Calculated properties

formula & space group & case & theory & remark & result & observed \\
\hline
B2 cesium chloride & - & -0.75% biaxial strain in the (001) plane & CHGNet 0.3.0 (machine-learned potential) & - & energy relative to the unstrained cell 0.424 meV/atom; mean in-plane stress, positive in tension -0.235 GPa & - \\
Lu1 O8 Si2 Ta1 & I$\bar{4}$ & - & DFT (PBE) & - & formation energy -2.93 eV per atom & - \\
MgCdGe2O4 & Pm & - & DFT (PBE) & - & static dielectric constant 13.5 & - \\
rutile hafnium oxide & - & - & HSE06@PBE & - & theoretical band gap 5.74 eV & HfO2 (monoclinic, P21/c): band gap 5.7 eV \\
L12 Fe$_3$Ga & - & spins ferromagnetic & DFT (PBEsol) & - & lattice constant a 3.618 Å; density 8.321 g/cm³; mean distance to the nearest neighbour 2.558 Å & Fe3Ga (Pm-3m): a = 3.701 Å (diffraction) \\
Cd1 Mg1 O3 Zn1 & P3m1 & +0.5% biaxial strain in the (0001) plane & r2SCAN meta-GGA & without LO-TO splitting & highest zone-center phonon frequency 628 cm⁻¹ & - \\
Ge2 Ni1 Ru1 & Pmn2$_1$ & - & DFT (PBEsol) & - & volume 13.9 Å³ per atom & - \\
Au1 Ga1 Hf1 & P$\bar{6}$m2 & - & PET-OMat-S (machine-learned potential) & - & volume 18.2 Å³ per atom & - \\